Computed values

In the lab, H3ISi (P21/c) at ambient pressure shows a volume of 19.59 Å³/atom (diffraction).
Q: What does MACE-MPA-0+D3(BJ) (machine-learned potential) give for H3ISi in Cmc2_1, orthorhombic (at a pressure of 4 GPa)?
A: The volume is 15.4 Å³ per atom.